First-principles data

Q: What does GGA-PBEsol give for Al2InPAs2 (#119)?
A: The average electron effective mass is 0.11 m0.

Q: What does HSE give for zircon lutetium orthovanadate (at 6 GPa)?
A: The calculated minimum direct band gap is 4.499 eV.
As measured, LuVO4 (I41/amd) at ambient pressure has a band gap of 3.79 eV (normal-incidence reflectance maximum).

Task: estimate the GGA-PBEsol result for layered RhLiO2.
Answer: lowest q = 0 optical phonon frequency ν_opt (minus sign if imaginary) 148.9 cm^-1

Task: estimate the GGA-PBEsol result for AlAg (#156).
Answer: ρ0λ within the basal plane 11.03 10⁻¹⁶ Ω m² and ρλ along the c-axis 12.45 10⁻¹⁶ Ω m²